DFT results

Compound; Symmetry; Case; measured; Functional; Remark; Result
Mg₂SnGeN₄; Pc, monoclinic; -; -; r2SCANh; -; calculated band gap 2.99 eV
BiSb₃S₃Te₃; -; two-dimensional (2D) nanosheet; -; r2SCAN; -; "lattice constant a 4.134 Å; lattice constant b 7.230 Å; height between the outermost atoms 7.046 Å"
Sc₄In₃N₇; C2/m, monoclinic; neutral In vacancy (site 2 of 2), 28-atom cell; -; r2SCAN; doubtful: the moment doesn't fit the electron count, so bands are partly filled on this k-mesh; "net spin moment of the cell 2.844 μB; largest spin moment on one atom 0.331 μB"
CoNiSi₄; R3̄m, rhombohedral; (112̄0)-oriented surface, 5.7 Å film; -; PBEsol; -; density of states within about 0.2 eV of the Fermi level 0.573 states/eV per atom
WMoS₄; Pm, monoclinic; -; -; PBE+D3(BJ); -; mean spacing of the layers 6.010 Å
hcp Sc; P63/mmc; -; -; LAK; -; density of states within about 0.4 eV of the Fermi level 1.546 states/eV per atom
Cd₂Zn₃S₄Te; R3m, rhombohedral; -; -; PBE; -; lowest optical phonon at the zone centre (negative if imaginary) 20.62 cm⁻¹
Li3TlTe2Se; P4/mmm; -; -; PBEsol; doubtful: the cell and its end members may not have kept one structure; energy of mixing from Li3TlTe3 and Li3TlSe3 in the Pm-3m structure 19.21 meV/atom
NaMgF3; Pnma; -; a = 5.489, b = 7.669, c = 5.362 Å (300 K, diffraction, on the paper's own axes); r2SCAN; -; "lattice constant a 5.483 Å; lattice constant b 7.622 Å; lattice constant c 5.319 Å"
Nb₃N₅; Cmcm, orthorhombic; (001)-oriented surface, 15.5 Å film; -; PBE; -; surface energy 1.37 J/m2
NbSe₂; -; two-dimensional (2D) nanosheet; -; PBEsol; -; "lattice constant a 3.417 Å; mean distance to the nearest neighbour 2.586 Å; height between the outermost atoms 3.343 Å; mean distance from Se to its 3 nearest neighbours 2.586 Å"
RuSeTe; Pmn2₁, orthorhombic; (100)-oriented surface, 7.9 Å film; -; optB86b-vdW; doubtful: it includes the strain energy of another functional's geometry; surface energy 1.35 J/m2
MgCdSTe; R3m, rhombohedral; -; -; HSE06; -; calculated smallest direct gap 1.583 eV
Cu₃Al₂; -; slab model of the (001) surface, about 10 Å thick ({103} on the underlying tetragonal axes); -; r2SCAN; -; density of states within about 0.2 eV of the Fermi level 0.300 states/eV per atom
Be₆MnFeCo₂Zn₆; I4̄2m, tetragonal; -; -; LDA; -; energy of formation -0.04 eV/atom
AgAl5; C2/m; (100) surface, 7.0 Å film; -; WC; -; density of states within about 0.2 eV of the Fermi level 0.489 states/eV per atom